Computed values

According to r2SCAN+rVV10, trimagnesium diarsenide (Mg3As2) (Fdd2) has a V/N of 22.9 Å³/atom. In the lab, Mg3As2 (Pn-3m) shows a volume of 22.70 Å³/atom (diffraction). According to r2SCAN meta-GGA, Pd2Pt8As3Se5 (P1) has a V/N of 18.6 Å³/atom. According to r2SCAN meta-GGA, sulvanite (Cu3VS4) has a V/N of 19.4 Å³/atom. When Cu3VS4 (P-43m) is measured, the volume is 19.59 Å³/atom (diffraction). At the rev-vdW-DF2 level, β-SnSe (Cmcm) shows a V/N of 26.8 Å³/atom. Experiment gives SnSe (Fm-3m) a volume of 27.27 Å³/atom (diffraction). According to DFT (PBEsol), Mo3B4 (Immm) has a V/N of 9.5 Å³/atom. At the HSE06+D3 level, Li2Mg2S3 (Imm2) shows a V/N of 18.9 Å³/atom. At the r2SCAN+rVV10 level, ScAsTe3 (C2/m) shows a V/N of 29.9 Å³/atom. At the r2SCAN+U level, Ca2CuTeO6 (P-1) shows a V/N of 11.9 Å³/atom.